Formula; Space group; Case; Theory; Remark; Result; experimental value
Al3AsBi3In; #8; -; r2SCAN; -; V/N 30.9 Å³ per atom; -
B3N2P; #44; -; LDA; -; enthalpy of formation -0.77 eV/atom; -
BiRuAl2O6; R3; -; PET-OMat-S (machine-learned potential); -; V/N 10.8 Å³ per atom; -
As4Mg3Y2; #215; +1.5% biaxial strain in the (001) plane, other dimensions held; LDA; -; "orientationally averaged effective hole mass (harmonic average) 0.442 m₀; strain energy per atom 4.794 meV atom⁻¹; mean in-plane stress σ_∥ (positive = tensile) 1.765 GPa"; -
ordered Cd0.8Zn0.2S0.4Te0.6; #160; -; PET-OMat-S (machine-learned potential); -; "shear modulus (VRH average) 15.61 GPa; Hill Young's modulus E_H 41.60 GPa; Poisson's ratio (Voigt–Reuss–Hill average) 0.333; longitudinal wave velocity of the polycrystalline aggregate 3.459 km s⁻¹; isotropic aggregate V_S 1.732 km s⁻¹; θ_D from elastic constants 184.7 K"; -
InN4Sc2Y; #99; -; PBE; -; enthalpy of formation -1.27 eV/atom; -
N5Ta3Zr2; #166; -; PBE; -; electronic density of states near the Fermi level (within about 0.2 eV) 0.404 states/eV per atom; -
ordered CaZr0.5Ti0.5O3; #123; -; PBE0; -; calculated bandgap energy 4.76 eV; -
MnZnS2; Cm; +1.5% biaxial strain in the (001) plane, other dimensions held; PBEsol; doubtful; m_e* 1.96 m₀; -
ordered Hg0.5Cd0.5Se0.5Te0.5; #25; -; PBEsol; without LO-TO splitting; highest optical phonon frequency at Γ 171 cm-1; -
niobium monoarsenide (NbAs); #109; +2% biaxial strain in the (001) plane, other dimensions held; PET-OMAD-S (machine-learned potential); -; wavenumber of the lowest-lying optical phonon at the Brillouin zone centre (negative if imaginary) 133.6 cm-1; -
Sr2Cl2BrI; R3m; +3.6% biaxial strain in the (0001) plane; PBE; -; ε_⊥ (normal to the (0001) plane) -5.905 %; -
Ge2PbSnTe5; #156; at 2 GPa; LDA; doubtful; electronic density of states near the Fermi level (within about 0.2 eV) 0.496 states/eV per atom; -
ordered Ga0.5Al0.5N; #8; -; PET-OMat-S (machine-learned potential); -; V/N 11.2 Å³ per atom; -
cobalt metal (Co); #225; -; r2SCAN; -; "electronic density of states near the Fermi level (within about 0.2 eV) 0.682 states/eV per atom; average Fermi velocity 5.393 10⁵ m/s; spin polarization around the Fermi energy -64.91 %; maximum spin magnetic moment on a single atom 1.955 μ_B"; Co (cubic close-packed (fcc), nanocrystalline, Fm-3m): ordered moment = 1.8 μB (film, 21.6 nm, for Co, 300 K, SQUID magnetometry)
ordered Cd0.5Zn0.5S; #156; -0.75% uniaxial strain along [1-100]; PBE; doubtful; low-frequency dielectric constant 9.8; -
RbFe2S3; Cmcm; -; PBE; -; net magnetic moment μ 0.16 Bohr magnetons per atom; -
BiSbTe3; #160; -; PBE+D3(BJ); -; wavenumber of the lowest-lying optical phonon at the Brillouin zone centre (negative if imaginary) 46.54 cm-1; -
yttrium orthoniobate (YNbO4); #119; at 4 GPa; PBE; -; calculated bandgap energy 1.88 eV; YNbO4 (monoclinic fergusonite, C2/c) at ambient pressure: band gap = 4.55 eV (powder, UV-vis diffuse reflectance)
Ba2SnSi2O8; P4bm; -; HSE06; -; calculated smallest direct gap 4.832 eV; -
antimony(III) sulfide (Sb2S3); -; nanosheet, +0.8% uniaxial strain along a shortest lattice vector; PBE; -; electron affinity (EA) 5.25 eV; -
dicesium trisulfide (Cs2S3); #36; +2% biaxial strain in the (010) plane, other dimensions held; PBEsol; -; wavenumber of the lowest-lying optical phonon at the Brillouin zone centre (negative if imaginary) 29.53 cm-1; -
Cu2CoMnO4; I-4m2; -; PBE; -; "electronic density of states near the Fermi level (within about 0.2 eV) 0.399 states/eV per atom; spin polarization around the Fermi energy 44.54 %; maximum spin magnetic moment on a single atom 3.452 μ_B"; -
Ba2NbO6Sn; #123; -; MACE-MPA-0 (machine-learned potential); -; V/N 14.9 Å³ per atom; -
Al2B4N3P3; #156; -; PBE+rVV10L; doubtful: the average over energy may be far from the value at the Fermi level itself, and can even change the other way; electronic density of states near the Fermi level (within about 0.4 eV) 0.284 states/eV per atom; -
Al4Ba; #139; -; optB86b-vdW; -; electronic density of states near the Fermi level (within about 0.2 eV) 0.264 states/eV per atom; -
ordered Ge0.25Si0.75; #5; -; PBEsol; -; V/N 21.9 Å³ per atom; -
2H-carborundum; -; started as wurtzite; HSE06; -; calculated smallest direct gap 5.063 eV; SiC (3C, F-43m): smallest direct gap = 5.8 eV (X5v-X1c critical point transition, assigned with band calculation, reflectivity)
GeMnS2; #12; -; PBE; -; V/N 18.6 Å³ per atom; -
ordered Sn0.75Si0.25; #156; -; r2SCAN; -; V/N 31.2 Å³ per atom; -
A-lanthanum(III) oxide; -; +3% biaxial strain in the (0001) plane; PBE; -; calculated smallest direct gap 3.985 eV; La2O3 (C-form, Ia-3): optical gap = 5.6 eV (film, onset of strong absorption, UV absorption edge)
CHf3N2; #11; +2% biaxial strain in the (001) plane; r2SCAN; -; "length of lattice vector a 5.695 Å; b 3.286 Å; c lattice constant 7.787 Å; density ρ 13.12 g cm⁻³; mean distance to the closest neighbouring atom 2.271 Å; shortest C nearest-neighbour distance 2.252 Å"; -